With r2SCAN, we obtain for Dion–Jacobson phase CsSr2Nb3O10 (remark: has imaginary modes; without LO-TO splitting) a highest phonon wavenumber at q = 0 (without LO–TO splitting) of 944 1/cm.
With r2SCAN, we obtain for rhombohedral intermetallic TaBe3 [R-3m] (remark: without LO-TO splitting) a highest phonon wavenumber at q = 0 (without LO–TO splitting) of 725 1/cm.
Calculations on rhombohedral lutetium niobium chloride LuNb6Cl18 [R-3] with r2SCAN+rVV10 (remark: without LO-TO splitting) yield a highest phonon wavenumber at q = 0 (without LO–TO splitting) of 379 1/cm.
Calculations on orthorhombic strontium hafnium oxide Sr3Hf2O7 [Ccce] with r2SCAN (remark: has imaginary modes; without LO-TO splitting) yield a highest phonon wavenumber at q = 0 (without LO–TO splitting) of 822 1/cm.
Calculations on tetragonal barium strontium scandium oxide Ba2SrSc2O6 [I4/mmm] with r2SCAN (remark: without LO-TO splitting) yield a highest phonon wavenumber at q = 0 (without LO–TO splitting) of 619 1/cm.
With r2SCAN+rVV10, we obtain for rhombohedral cesium rubidium potassium iodide CsRb4K3I8 [R-3m] (remark: without LO-TO splitting) a highest phonon wavenumber at q = 0 (without LO–TO splitting) of 114 1/cm.
Calculations on rhombohedral MoSiP3O11 [R-3c] with r2SCAN+U (remark: without LO-TO splitting) yield a highest phonon wavenumber at q = 0 (without LO–TO splitting) of 1309 1/cm.
Calculations on CaBi2S2F4 [I4/mmm] with r2SCAN (remark: has imaginary modes; without LO-TO splitting) yield a highest phonon wavenumber at q = 0 (without LO–TO splitting) of 391 1/cm.
Calculations on monoclinic potassium gallium oxide K3GaO3 [C2/m] with r2SCAN (remark: without LO-TO splitting) yield a highest phonon wavenumber at q = 0 (without LO–TO splitting) of 649 1/cm.
When Mg2Si (Fm-3m) is measured, the highest zone-centre phonon is 266.9 cm⁻¹ (300 K, infrared-active TO mode). With r2SCAN, we obtain for cubic magnesium silicide Mg2Si [Fm-3m] (remark: without LO-TO splitting) a highest phonon wavenumber at q = 0 (without LO–TO splitting) of 285 1/cm.
With r2SCAN, we obtain for Na2PdP2O7 [C2/c] (remark: without LO-TO splitting) a highest phonon wavenumber at q = 0 (without LO–TO splitting) of 1199 1/cm.
Calculations on Mg3Sn2O7 [Cmc21] with r2SCAN (remark: has imaginary modes; without LO-TO splitting) yield a highest phonon wavenumber at q = 0 (without LO–TO splitting) of 709 1/cm.
With r2SCAN, we obtain for monoclinic calcium rhodium fluoride CaRhF5 [C2/c] (remark: has imaginary modes; without LO-TO splitting) a highest phonon wavenumber at q = 0 (without LO–TO splitting) of 604 1/cm.
In experiments on V2O5 (layered V2O5 (PDF 41-1426), Pmmn), the highest zone-centre phonon is 996 cm⁻¹ (powder, operando Raman spectroscopy). With r2SCAN, we obtain for orthorhombic vanadium oxide V2O5 [Pbam] (remark: without LO-TO splitting) a highest phonon wavenumber at q = 0 (without LO–TO splitting) of 1049 1/cm.
Calculations on monoclinic Ge4Te3Se [P2/c] with r2SCAN+rVV10 (remark: has imaginary modes; without LO-TO splitting) yield a highest phonon wavenumber at q = 0 (without LO–TO splitting) of 189 1/cm.
With r2SCAN+rVV10, we obtain for YPSe3S [P-1] (remark: without LO-TO splitting) a highest phonon wavenumber at q = 0 (without LO–TO splitting) of 523 1/cm.